Calculated properties

Task: estimate the HSE06 result for Cs2 Mg1 S2 (Ibam, No. 72).
Answer: computed lowest direct bandgap 4.13 eV

Q: What does r²SCAN give for Ge2 Si1 Te1 Th2 (Amm2, No. 38)?
A: The volumetric mass density is 8.54 g/cc, the E_compound − E_competing phases is 13 meV per atom, the cohesive energy of the solid is 5.31 eV atom⁻¹ and the electronic DOS g(EF) is 0.34 per eV per atom.

Q: What does r²SCAN give for As1 Nb1 (I4_1md, No. 109)?
A: The cell volume per atom is 17.6 Å^3/atom.
Measurements on it find a volume of 17.39 Å³/atom (diffraction).

Q: What does r2SCAN+rVV10 give for K4Na14Ba9O18 (C2/m)?
A: The cell volume per atom is 17.6 Å^3/atom.

Q: What does r2SCAN+rVV10 give for BaAgAsS3 (P21/c)?
A: The magnetic moment per atom is 0.00 μB/atom.

Task: estimate the r2SCANh result for NaAcMg4Zn12N12 (R3).
Answer: magnetic moment per atom 0.00 μB/atom

Task: estimate the r²SCAN result for the (101) surface of In8 Mg8 Ni7 Rh8 Ru1 (I-4m2, No. 119) (spin-paired calculation).
Answer: specific surface energy 1.67 J m-2

Q: What does r²SCAN give for the (10-14) surface of Al1 B2 O6 Y1 (R-3, No. 148)?
A: The specific surface energy is 0.90 J m-2.

Q: What does HSE06 give for Cs2 O1 (Pnnm, No. 58)?
A: The computed lowest direct bandgap is 2.26 eV and the bandgap calculated with spin–orbit coupling (SOC) is 2.06 eV.
In the lab, Cs2 O1 (R-3m) shows a smallest direct gap of 2.2 eV (powder, 4.2 K, optical absorption) and a band gap of 2.0 eV (approximate).

Task: estimate the r²SCAN result for the (010) surface of O1 Ti3 (Cmmm, No. 65).
Answer: specific surface energy 2.05 J m-2

Q: What does a learned potential, on slabs that it relaxed and DFT didn't give for Li1 Si1 Ti1 (P6_3/mmc, No. 194) (face: (0 0 1))?
A: The ⟨γ⟩_Wulff (MLIP-relaxed slabs, not DFT-relaxed) is 1.47 J m-2, the area fraction of the dominant facet family in the Wulff shape (MLIP-relaxed slabs, no DFT relaxation) is 31 %, the Wulff shape flatness (MLIP-relaxed slabs, no DFT relaxation) is 1.01, the equilibrium morphology elongation (slabs optimised with an ML potential, not with DFT) is 1, the Wulff shape sphericity (MLIP-relaxed slabs, no DFT relaxation) is 0.95 and the proportion of the equilibrium habit covered by {001} faces, based on MLP-relaxed slabs without DFT re-relaxation is 13 %.

Task: estimate the r2SCAN+rVV10 result for Bi10 Eu1 Ge12 Hf1 Te36 (C2, No. 5).
Answer: rigidity modulus 13 GPa and E 33 GPa

Q: What does r²SCAN give for Hf6Pd7Al16 (Fm-3m)?
A: The E_form is -0.75 eV atom⁻¹.

Task: estimate the HSE06 result for Al2 F6 Hg1 (Fd-3m, No. 227).
Answer: computed lowest direct bandgap 5.27 eV

Q: What does r2SCAN+rVV10 give for a Va_Al[0] center in Al7 Sb5 Te3 (R3m, No. 160)?
A: The vacancy-induced Δμ_tot is 0.00 μ_B.

Task: estimate the r2SCAN+U result for As7 Bi1 Cr8 O48 Sn7 Ti1 (C2, No. 5) (remark: the magnetic order is undecided).
Answer: magnetic moment per atom 0.08 μB/atom

Task: estimate the r²SCAN result for a H_i center in Au1 In3 K1 Pb1 (Cmcm, No. 63).
Answer: interstitial hydrogen binding energy -0.44 eV, change in cell volume induced by one extra hydrogen atom 8.3 Å^3 and net cell magnetic moment change ΔM for one added H atom 0.00 μ_B

Task: estimate the r²SCAN result for zinc-blende AlP (F-43m).
Answer: volumetric mass density 2.34 g/cc, E_compound − E_competing phases -587 meV per atom and cohesive energy of the solid 4.23 eV atom⁻¹
In the lab, AlP (F-43m) shows a density of 2.4 g/cm³ (cubic, 300 K) and a cohesive energy of 4.26 eV per atom.

Q: What does r2SCAN+rVV10 give for the (0001) surface of CsNi3Ge3Si (R-3m) (no spin)?
A: The specific surface energy is 0.13 J m-2.

Task: estimate the r2SCAN+rVV10 result for As1 Ca1 Na1 O4 (Cmcm, No. 63).
Answer: volumetric mass density 3.55 g/cc, E_compound − E_competing phases 19 meV per atom and cohesive energy of the solid 4.86 eV atom⁻¹

Q: What does r²SCAN give for La2 Pt1 Si2 (C2/m, No. 12)?
A: The incompressibility is 79 GPa.

Q: What does r²SCAN give for O8 Re2 Zn1 (P-3m1, No. 164)?
A: The computed electronic band gap is 4.55 eV.

Q: What does DD-RSH-CAM with spin-orbit coupling give for Al2 In1 P3 (Cc, No. 9)?
A: The computed Eg^dir − Eg (DD-RSH-CAM) is 0.21 eV.

Q: What does r2SCAN+rVV10 give for ordered CdSn0.5Ge0.5N2 (I-4, No. 82)?
A: The volumetric mass density is 6.92 g/cc and the cohesive energy of the solid is 3.71 eV atom⁻¹.